Calculated properties

PET-OMAD-S (machine-learned potential) run on GaInAs₂ [P3m1] finished: bulk modulus = 58 GPa
PBE run on NaLiTaNbO6 [C2], -1% uniaxial strain along [001] finished: volume = 13.3 Å³ per atom
PBEsol run on Hf₂GeSiO₈ [I-4] finished: calculated band gap = 4.28 eV
LDA run on Zr₄CN₃ [Cmmm], (001) biaxial strain, ε = +0.75% finished: density of states within about 0.2 eV of the Fermi level = 0.290 states/eV per atom
PBE run on Zr3Ge3N8 [R3] finished: calculated smallest direct gap = 1.305 eV
EAM (force field) run on AgAu [P4/mmm] finished: shear modulus (Hill average) = 34.49 GPa, Young's modulus (Hill average) = 95.47 GPa, Poisson's ratio (Hill average) = 0.384, longitudinal speed of sound in a polycrystal = 3.481 km/s, transverse speed of sound in a polycrystal = 1.511 km/s, elastic Debye temperature = 198.6 K
PBEsol run on PbSn₃O₄, two-dimensional crystal (remark: doubtful) finished: ionization energy = 5.47 eV
vdW-DF-C09 run on InGa₂SbAs₂ [P3m1] finished: lowest optical phonon at the zone centre (negative if imaginary) = 27.78 cm⁻¹
PET-OMat-S+D3(BJ) (machine-learned potential) run on HgCdI₄ [P-4m2] (remark: without LO-TO splitting) finished: highest zone-center phonon = 160 cm⁻¹
MACE-MPA-0 (machine-learned potential) run on In2AlP2As [I-4m2], on the lattice of In2GaP2As finished: shear modulus (Hill average) = 30.45 GPa, Young's modulus (Hill average) = 79.56 GPa, elastic constant C11 = 119.3 GPa, elastic constant C12 = 30.01 GPa, elastic constant C13 = 54.98 GPa, elastic constant C33 = 98.33 GPa
mBJ run on α-CaF₂, (001) biaxial strain, ε = -1.2% finished: calculated band gap = 10.37 eV; vs observed: unstrained CaF2 (Fm-3m): band gap 12.6 eV
PBE run on Al₁₀MoW [P312] finished: density of states within about 0.4 eV of the Fermi level = 0.184 states/eV per atom
PBEsol run on Mo3C2 [P63/mmc], at 8 GPa finished: density of states within about 0.2 eV of the Fermi level = 0.569 states/eV per atom
r2SCAN run on KNaCo4Se4 [C2/m], +1.5% biaxial strain in the (001) plane finished: density of states within about 0.2 eV of the Fermi level = 0.446 states/eV per atom, spin polarisation near the Fermi level = 1.58 %, largest spin moment on one atom = 1.974 μB
LDA run on layered MnLi₂O₃, pressurized to 9 GPa finished: largest spin moment on one atom = 2.478 μB; vs observed: MnLi2O3 (C2/m) at ambient pressure: ordered moment 2.345 μB (for Mn, 6 K, neutron powder diffraction)
PET-OMAD-S (machine-learned potential) run on InN finished: bulk modulus = 129 GPa; vs observed: bulk modulus 125 GPa (wurtzite, X-ray diffraction)
GFN1-xTB (tight binding) run on ZrSSe, two-dimensional crystal finished: electron effective mass = 1.09 electron masses
LDA+SOC run on VTiGe₂ [Pmm2] finished: density of states within about 0.2 eV of the Fermi level = 0.685 states/eV per atom, mean Fermi velocity = 3.809 10⁵ m/s
PBE run on Nb₂TaN₃ [Pmn2₁], (001) biaxial strain, ε = -0.8% finished: volume = 10.8 Å³ per atom
MACE-MPA-0 (machine-learned potential) run on IrRu₃O₈ [P2/m] finished: bulk modulus = 238 GPa
PBE run on GaInN₂ [Pmc2₁] finished: hole mass (harmonic mean over directions) = 0.142 m_e
HSE06@PBE run on PtSnS₄, two-dimensional crystal, isotropic in-plane strain of +2.4% finished: ionization energy = 6.82 eV
rev-vdW-DF2 run on Si2C3 [R3m], at 6 GPa finished: density of states within about 0.2 eV of the Fermi level = 0.214 states/eV per atom
MACE-MPA-0 (machine-learned potential) run on Zn₃As₂O₈ [C2/c] finished: shear modulus (Hill average) = 18.83 GPa, Young's modulus (Hill average) = 47.86 GPa, Poisson's ratio (Hill average) = 0.271, longitudinal speed of sound in a polycrystal = 3.870 km/s, transverse speed of sound in a polycrystal = 2.168 km/s, elastic Debye temperature = 290.6 K
LDA run on ScInN2 [R-3m] finished: electron effective mass = 0.70 electron masses
LDA run on NbScO₄ [P-4m2], keeping the YNbO₄ lattice finished: calculated smallest direct gap = 1.963 eV; vs observed: NbScO4 (P2/c): optical gap 4.8 eV (from a fit with excitons, not a Tauc plot, at room temperature, by diffuse reflectance, on a powder)
WC run on NaCu3O2 [R-3m] finished: volume = 14.2 Å³ per atom
PBE run on Ge₃Si [R3m], +3.6% shear, axes [0001] and [11-20] finished: lowest optical phonon at the zone centre (negative if imaginary) = 68.17 cm⁻¹
LDA run on InCuF₂Cl₂ [P4mm] (remark: doubtful: it relaxed to a cell whose proportions differ from the given one's by over 8%) finished: volume = 14.7 Å³ per atom
MACE-MPA-0 (machine-learned potential) run on PdTe₂ [P-3m1], (0001) biaxial strain, ε = -1% (remark: without LO-TO splitting) finished: highest zone-center phonon = 156 cm⁻¹
vdW-DF-cx run on Ni₂PdPtGe₄ [Pm], +1.5% shear, axes [100] and [010] finished: density of states within about 0.2 eV of the Fermi level = 0.348 states/eV per atom
PBEsol run on SnZrCa₂O₆ [P4/mmm] finished: volume = 13.4 Å³ per atom